Simulation summary

Q: What does DFT-r2SCAN give for intermetallic ZrNi4Sn (F-43m) (NM calculation)?
A: The mass density is 9.14 g/cm^3 and the cohesive energy Ec is 4.92 eV/atom.

Q: What does DFT-r2SCAN give for the (101) surface of MgAl2Te4 (I-4)?
A: The E_surf is 0.5 J/m².

Q: What does DFT-r2SCAN give for a (1 0 2) slab of tetragonal Cu2S?
A: The r2SCAN energy change on adsorption of CH4 without dissociation is -0.07 eV.

Task: estimate the the study of adsorption in HSE06 (starting from r²SCAN+rVV10's structures) result for a (0 0 1) slab of barium copper telluride (BaCu2Te2) (Pnma) (remark: at this coverage).
Answer: energy of oxygen adsorption with the Heyd–Scuseria–Ernzerhof (HSE06) functional 1.40 eV, energy of sulfur adsorption with the Heyd–Scuseria–Ernzerhof (HSE06) functional 0.51 eV and ΔΔE_ads(O − S) from HSE06 hybrid DFT 0.886 eV

Task: estimate the DFT-r2SCAN result for a dilute Mo impurity in hafnium zirconium nitride (Hf3ZrN) (Cm).
Answer: solution energy of Mo 1.13 eV, dissolution energy of molybdenum at saturation 1.36 eV and volume change per Mo solute atom -8.3 Å3

Task: estimate the DFT-r2SCAN result for cobalt aluminum silicide (Co3Al3Si) (R-3m).
Answer: volume 12 Å3/atom

Q: What does r²SCAN+rVV10 give for PbAs2O6 (P-31m)?
A: The electron DOS mass is 0.38 mₑ, the hole density-of-states effective mass is 1.09 mₑ, the minimum energy separation to the next conduction band for states near the CBM is 2.05 eV, the lightest principal electron mass is 0.37 mₑ, the heaviest principal electron mass is 0.42 mₑ and the energy separation between the CBM and the opposite-spin conduction band edge is 0.00 eV.

Q: What does DFT-r2SCAN give for Cu2MgSiSeS3 (Cm)?
A: The energy cost of the most favourable interchange of two atoms of different species is 0.39 eV.

Q: What does HSE06+D3 give for aluminum sulfide (AlS) (R3m)?
A: The volume is 21 Å3/atom.

Task: estimate the DFT-r2SCAN result for BaZnOTe (P63mc).
Answer: high-frequency dielectric constant ε∞ (r2SCAN) 5.53

Task: estimate the DFT-r2SCAN result for Sr3TcO6 (P21/c).
Answer: E_f -2.6 eV/atom

In the lab, PtP2 (Pa-3) shows a volume of 15.40 Å³/atom (diffraction).
Task: estimate the r²SCAN+rVV10 result for pyrite PtP2.
Answer: volume 16 Å3/atom